First-principles data

| Formula | Symmetry | System | observed | Functional | Remark | Highest optical phonon frequency at Γ [cm-1] |
|---|---|---|---|---|---|---|
| GaSb | - | - | highest zone-centre phonon 225.6 cm⁻¹ (zinc blende, Raman scattering) | PET-MAD-S 1.6+D3(BJ) (machine-learned potential) | without LO-TO splitting | 227 |
| KMnI3 | P63/mmc, #194 | - | - | PBE | without LO-TO splitting | 160 |
| GaAlP2 | P3m1, #156 | - | - | PBE | without LO-TO splitting | 425 |
| MgCd2Hg3S6 | P3m1, #156 | - | - | SevenNet-l3i5 (machine-learned potential) | without LO-TO splitting | 325 |
| Hg2Cd2S3Se | P3m1 | - | - | SevenNet-l3i5 (machine-learned potential) | without LO-TO splitting | 270 |
| zinc-blende HgSe | F-43m | - | highest zone-centre phonon 133 cm⁻¹ (90 K, Raman scattering) | Stillinger-Weber (force field) | without LO-TO splitting | 216 |
| TiO2 | Pnma, #62 | - | TiO2 (rutile, P42/mnm): highest zone-centre phonon 826 cm⁻¹ (Raman-active B2g mode) | PET-OMat-S (machine-learned potential) | without LO-TO splitting | 979 |
| GaN | - | under biaxial strain of +3% in the (11-20) plane, other dimensions fixed | unstrained GaN (P63mc): highest zone-centre phonon 692 cm⁻¹ (300 K, inelastic x-ray scattering) | PBE+D3 | without LO-TO splitting | 610 |
| Ruddlesden-Popper Ba2PbO4 | - | at p = 20 GPa | - | PBE | without LO-TO splitting | 733 |
| Pd2Co3 | R-3m, #166 | - | - | MEAM (force field) | without LO-TO splitting | 319 |
| CoMnCS | Pmn21, #31 | - | - | MACE-MPA-0 (machine-learned potential) | doubtful: it relaxed to a cell whose proportions differ from the given one's by over 8%; without LO-TO splitting | 452 |
| TaNb2Sb3 | Cm | - | - | PET-OMat-S+D3(BJ) (machine-learned potential) | without LO-TO splitting | 250 |